Task: estimate the GGA-PBEsol result for D03 GaMn₃ (+3% biaxial strain in the (111) plane).
Answer: theoretical bandgap 0.00 eV
Experiment gives unstrained GaMn3 (tetragonal DO22, I4/mmm) a band gap of 0 eV (a metal, no gap).

Task: estimate the PBEsol+DMFT result for Ni5CuP (P4/mmm).
Answer: theoretical bandgap 0.00 eV

Task: estimate the HSE06 hybrid DFT result for Cu₂IrNi (C2/m, monoclinic) (-1% biaxial strain in the (100) plane).
Answer: theoretical bandgap 0.00 eV

Q: What does HSE06@PBE give for ordered Cd₀.₅Hg₀.₂₅Zn₀.₂₅S (Pm, monoclinic)?
A: The theoretical bandgap is 1.72 eV.

Task: estimate the HSE06+D3 result for alpha-CF₄ (C2/c, monoclinic) (at 2 GPa).
Answer: theoretical bandgap 12.30 eV

Q: What does r2SCAN meta-GGA give for ordered Cd₀.₆Zn₀.₄Se (Imm2, orthorhombic)?
A: The theoretical bandgap is 1.21 eV.
As measured, Cd0.6Zn0.4Se (alloy, hexagonal wurtzite, P63mc) has a band gap of 2.2 eV (film, 300 K, optical transmission).

Q: What does HSE06 hybrid DFT give for LaMn₂NSi₂ (Cmmm, orthorhombic)?
A: The theoretical bandgap is 0.00 eV.

Task: estimate the rVV10 result for SnTe3 (P4/nmm) (started as P4/nmm).
Answer: theoretical bandgap 0.00 eV

Task: estimate the vdW-DF2 result for CdCsLaS₃ (Cmcm, orthorhombic).
Answer: theoretical bandgap 2.58 eV

Q: What does HSE06 hybrid DFT give for HgKRbSb (P-6m2, hexagonal)?
A: The theoretical bandgap is 0.00 eV.

Task: estimate the SCAN result for ordered GaSe₀.₇₅S₀.₂₅ (Cm, monoclinic) (+2.25% shear strain between [010] and [100]).
Answer: theoretical bandgap 1.51 eV

Q: What does r2SCAN+D4 give for Ga2SeS (R3m) (+1% biaxial strain in the (0001) plane)?
A: The theoretical bandgap is 1.55 eV.

Task: estimate the HSE06 hybrid DFT result for Au₂Ga₂Sr (P4/nmm, tetragonal).
Answer: theoretical bandgap 0.00 eV

Task: estimate the TASK result for Cd₂HgMg₃Se₆ (P3m1, trigonal) (at 2 GPa).
Answer: theoretical bandgap 1.98 eV

Q: What does GGA-PBEsol give for Co₅Ta₃ (Cmmm, orthorhombic)?
A: The theoretical bandgap is 0.00 eV.

Task: estimate the HSE06 hybrid DFT result for SrCaSnO4 (Cmcm).
Answer: theoretical bandgap 4.52 eV

Q: What does SCAN give for 2H-BaNiO3 (P63/mmc) (+2% biaxial strain in the (11-20) plane)?
A: The theoretical bandgap is 1.92 eV.

Q: What does r2SCAN0 give for Cu2ZnGeS2Se2 (Fmm2)?
A: The theoretical bandgap is 2.18 eV.
As measured, Cu2ZnGeS2Se2 (alloy, I-4) has a band gap of 1.69 eV (film, external quantum efficiency edge).

Q: What does HSE06+D3(BJ) give for C₁₄H₁₄N₄O₆ (P-1, triclinic) (at 3 GPa)?
A: The theoretical bandgap is 3.44 eV.

Task: estimate the HISS result for Ta2MoWSi2C6 (Cm) (-1.2% biaxial strain in the (001) plane).
Answer: theoretical bandgap 0.00 eV

Task: estimate the HSE06 hybrid DFT result for BaFeLa₂S₅ (I4/mcm, tetragonal) (spins ferromagnetic).
Answer: theoretical bandgap 1.65 eV

Task: estimate the HSE06 hybrid DFT result for Ba₂IrO₄ (I4/mmm, tetragonal) (+2% biaxial strain in the (001) plane).
Answer: theoretical bandgap 0.00 eV
Measurements on Ba2IrO4 (I4/mmm) find a band gap of 0.11 eV (film, 295 K, optical absorption edge).

Task: estimate the HSE06 hybrid DFT result for BaCo₃Cu₂ (P6/mmm, hexagonal).
Answer: theoretical bandgap 0.00 eV

Task: estimate the HSE06 hybrid DFT result for Hg₅MgS₃Te₃ (P3m1, trigonal).
Answer: theoretical bandgap 0.00 eV